{"compound": "V3Se2", "space_group": "I4/mmm", "system": "on the lattice of Nb3Se2", "method": "DFT-LDA", "DOS near EF (about ±0.2 eV) [states/eV per atom]": 1.087}
{"compound": "Ta5Pt intermetallic", "space_group": "Cmmm, no. 65", "method": "MACE-MPA-0 (machine-learned potential)", "isotropic shear modulus μ (Hill approximation) [GPa]": 61.34, "aggregate Young's modulus Y (VRH) [GPa]": 169.2, "Voigt-Reuss-Hill Poisson ratio ν_VRH": 0.380, "longitudinal wave speed cL in a polycrystal [km/s]": 4.280, "aggregate shear-wave velocity VS [km/s]": 1.885, "Debye temperature from elastic constants [K]": 243.4}
{"compound": "MnFe3 intermetallic", "space_group": "P63/mmc, no. 194", "method": "HSE", "softest optical mode frequency at q = 0 (negative if unstable) [1/cm]": 111.5}
{"compound": "Sr3Ca3As4P2", "space_group": "P-62m, no. 189", "method": "TM", "ΔEf [eV/atom]": -1.11}
{"compound": "rubidium mercury antimonide Rb4HgSb2", "space_group": "R-3m, no. 166", "method": "HSE", "calculated minimum direct band gap [eV]": 1.401}
{"compound": "Ba4Ga4AlSi3", "space_group": "I-42m", "method": "GGA-PBEsol", "bulk modulus B [GPa]": 28}
{"compound": "TaVGa intermetallic", "space_group": "Imma, no. 74", "method": "GGA-PBEsol", "DOS near EF (about ±0.2 eV) [states/eV per atom]": 0.733, "isotropic shear modulus μ (Hill approximation) [GPa]": 107.8, "aggregate Young's modulus Y (VRH) [GPa]": 273.1, "Voigt-Reuss-Hill Poisson ratio ν_VRH": 0.267, "longitudinal wave speed cL in a polycrystal [km/s]": 5.486, "aggregate shear-wave velocity VS [km/s]": 3.094}
{"compound": "platinum diselenide (PtSe2)", "space_group": "C2/m, no. 12", "observed": "PtSe2 (P-3m1): density = 9.53 g/cm³", "method": "rVV10", "cell length a [Å]": 6.577, "b-axis lattice constant [Å]": 3.797, "c-axis lattice parameter [Å]": 11.09, "volumetric mass density [g/cm^3]": 8.633, "mean distance to the closest neighbouring atom [Å]": 2.565, "mean interatomic distance between selenium and its 3 nearest neighbouring atoms [Å]": 2.567}
{"compound": "Au2AgZn intermetallic", "space_group": "P4/mmm, no. 123", "method": "GGA-PBEsol", "softest optical mode frequency at q = 0 (negative if unstable) [1/cm]": 67.31, "phonon-induced electrical resistivity parallel to the basal plane at room temperature [μΩ-cm]": 4.516, "phonon resistivity ρph parallel to c at room temperature [μΩ-cm]": 5.442, "λ": 0.294, "electron mean free path λ (300 K) [nm]": 19.50}
{"compound": "Ti4SnC2Se", "space_group": "P-6m2, no. 187", "method": "MACE-MPA-0 (machine-learned potential)", "ΔEf [eV/atom]": -0.92}
{"compound": "beta′-molybdenum trioxide", "space_group": "P21/c, no. 14", "observed": "MoO3 (orthorhombic alpha-MoO3, Pnma): smallest direct gap = 3.2 eV (nanostructure, diffuse reflectance spectroscopy)", "method": "optB88-vdW", "calculated minimum direct band gap [eV]": 1.395}
{"compound": "LuIn3C6N12", "space_group": "R3", "method": "HSE", "hole conductivity effective mass (directional harmonic mean) [m0]": 1.590, "isotropic shear modulus μ (Hill approximation) [GPa]": 30.70, "aggregate Young's modulus Y (VRH) [GPa]": 82.07, "Γ-point frequency of the computational cell's topmost phonon branch [1/cm]": 2301, "enthalpy of mixing ΔH_mix from the R-3c end members Lu2C3N6 and In2C3N6 [meV atom⁻¹]": 5.147, "Voigt-Reuss-Hill Poisson ratio ν_VRH": 0.337}
{"compound": "cubic lutetium dihydride", "observed": "volume = 10.62 Å³/atom (diffraction)", "method": "vdW-DF2", "mean atomic volume [Å3/atom]": 11.1}
{"compound": "titanium monosulfide (TiS)", "space_group": "P-6m2, no. 187", "method": "GGA-PBEsol", "softest optical mode frequency at q = 0 (negative if unstable) [1/cm]": 345.7}
{"compound": "ZrPt2S2Se4", "space_group": "C2/m, no. 12", "method": "DD-PBE0", "calculated minimum direct band gap [eV]": 1.231}
{"compound": "Mg3BAsO3", "space_group": "P63/mmc, no. 194", "method": "GGA-PBEsol", "me* [m0]": 0.10}
{"compound": "niobium diselenide (NbSe2)", "space_group": "P63/mmc, no. 194", "method": "r2SCAN+SOC", "DOS near EF (about ±0.2 eV) [states/eV per atom]": 0.640}
{"compound": "K2HgSiSe4", "space_group": "I-42m, no. 121", "system": "-2.4% axial strain in the [001] direction", "method": "GGA-PBEsol", "mean atomic volume [Å3/atom]": 26.2}
{"compound": "wurtzite gallium phosphide", "system": "under biaxial strain of -2.25% in the (11-20) plane", "observed": "GaP (wurtzite, P63mc): band gap = 2.13 eV (nanostructure, 4 K)", "method": "DD-RSH-CAM", "calculated minimum direct band gap [eV]": 1.987}
{"compound": "In2GaAlP3Sb", "space_group": "Cm, no. 8", "system": "under biaxial strain of -2% in the (001) plane", "method": "GGA-PBEsol", "E_strained − E_unstrained [meV atom⁻¹]": 6.106, "mean in-plane stress σ∥ (positive = tensile) [GPa]": -2.021}
{"compound": "magnesium lead titanium oxide MgPbTi2O6", "space_group": "Pmm2, no. 25", "method": "HSE", "remark": "doubtful: two programs disagree under PBEsol", "c-axis lattice parameter [Å]": 4.624}
{"compound": "Pb3Ge4S3Se4", "space_group": "R3m, no. 160", "method": "GGA-PBEsol", "volumetric mass density [g/cm^3]": 6.781, "mean distance to the closest neighbouring atom [Å]": 2.822, "cell length a [Å]": 4.010, "c-axis lattice parameter [Å]": 69.86, "Pb-site bond length averaged over the 6 nearest neighbours [Å]": 2.978}
{"compound": "Ba2MnTeO6", "space_group": "Fm-3m, no. 225", "method": "PBE0", "remark": "not the ground state", "magnetic moment per atom [μ_B/atom]": 0.50}
{"compound": "Ti2As3S", "space_group": "P4mm, no. 99", "method": "WC", "remark": "doubtful", "DOS near EF (about ±0.2 eV) [states/eV per atom]": 0.338}